PBE+D3(BJ) run on WS2 in P63/mmc, -1.2% biaxial strain in the (0001) plane (remark: without LO-TO splitting) finished: highest Γ-point phonon frequency = 445 1/cm [measured: unstrained WS2 (P63/mmc): highest zone-centre phonon = 438.3 cm⁻¹ (powder, 300 K, infrared reflectance)]
DFT-PBE run on GaFe₂Sb in P2₁, (001) in-plane biaxial strain of -2.4%, no out-of-plane cell relaxation (remark: doubtful) finished: total energy per atom referenced to zero strain = 15.52 meV atom⁻¹
r2SCAN+rVV10 run on Ni3Fe in Fm-3m finished: net spin moment = 1.22 μB per atom [measured: Ni3Fe (Pm-3m): saturation moment per atom = 1.183 μB (magnetic induction)]
DFT-PBE run on Cr₂Ti₄CN in P-3m1 finished: volume per atom = 12.9 Å3/atom
DFT (r2SCAN) run on bixbyite In₂O₃ in Ia-3, (001) in-plane biaxial strain of -3%, no out-of-plane cell relaxation finished: total energy per atom referenced to zero strain = 30.74 meV atom⁻¹, average in-plane stress (tensile positive) = -12.87 GPa
rigid-ion Morse (force field) run on monoclinic ZrO₂, under biaxial strain of +0.75% in the (001) plane finished: volume per atom = 11.9 Å3/atom [measured: unstrained ZrO2 (P21/c): volume = 11.70 Å³/atom (diffraction)]
MACE-MPA-0 (machine-learned potential) run on Nb2S5 in Pmm2 finished: frequency of the lowest Γ-point optical mode (negative values denote imaginary frequencies) = -71.37 1/cm
DFT-PBEsol run on Cd3Zn4S4Se3 in R3m finished: orientationally averaged effective hole mass (harmonic average) = 0.380 m_e
DFT (r2SCAN) run on Hf2NbTa2C5 in Imm2 finished: calculated bandgap = 0.00 eV
PBE+D3(BJ) run on CdTeMoO₆ in P-42₁m finished: a = 5.298 Å, unit-cell edge length c = 9.085 Å, ρ = 5.626 g cm⁻³, mean nearest-neighbor separation = 1.875 Å, shortest Mo nearest-neighbour distance = 1.724 Å, distance from Mo to its farthest first-shell neighbor = 1.867 Å [measured: a = 5.286 Å (tetragonal), density = 5.59 g/cm³ (tetragonal, directly measured density)]
DFT-PBEsol run on ordered ScIn₀.₅Ga₀.₅Se₃ in P-6m2 finished: a = 4.276 Å, unit-cell edge length c = 15.92 Å, ρ = 4.928 g cm⁻³, mean nearest-neighbor separation = 2.618 Å
MACE-MPA-0 (machine-learned potential) run on RuIrO4 in P-421m finished: volume per atom = 11.0 Å3/atom
LDA (VWN) run on CaI₂ in P6₃mc finished: calculated bandgap = 3.25 eV [measured: CaI2 (P-3m1): band gap = 6.0 eV]
LAK run on ordered LiTa₀.₅Nb₀.₅O₃ in R-3 finished: orientationally averaged effective hole mass (harmonic average) = 1.706 m_e
DFT-PBEsol run on SiO₂ in Ima2, under biaxial strain of +2% in the (001) plane (remark: doubtful) finished: orientationally averaged effective hole mass (harmonic average) = 3.106 m_e
PET-MAD-S 1.6 (machine-learned potential) run on WTaCN in R3m finished: incompressibility = 288 GPa